Computed values

Experiment gives Ba3ClInS4 (I4/mcm) a volume of 27.93 Å³/atom (296 K, diffraction). Ba3ClInS4 (#140) was studied in SCAN, where its cell volume per atom equals 28.3 Å³/atom.